Calculated properties

| Crystal | Symmetry | System | Theory | Volume [A^3/atom] | experiment |
|---|---|---|---|---|---|
| orthorhombic PdAuNiIn | Pmmm | - | PBEsol | 15.3 | - |
| hexagonal PbTe | P6_3/mmc | - | LDA | 32.6 | PbTe (Fm-3m): volume 33.90 Å³/atom (diffraction) |
| BaLaTe2 | R-3m | +1% biaxial strain in the (0001) plane | PBEsol | 36.7 | - |
| hexagonal PbGe5 | P6_3mc | - | PBEsol | 25.5 | - |
| orthorhombic Pb3ZnSSe3 | Amm2 | - | LDA | 25.7 | - |
| La5Si | Cmmm | - | r²SCAN | 31.7 | - |
| zircon-type ScPO4 | - | - | r²SCAN+rVV10 | 10.4 | volume 10.50 Å³/atom (diffraction) |
| monoclinic NbSb4 | C2/c | - | HISS | 27.4 | - |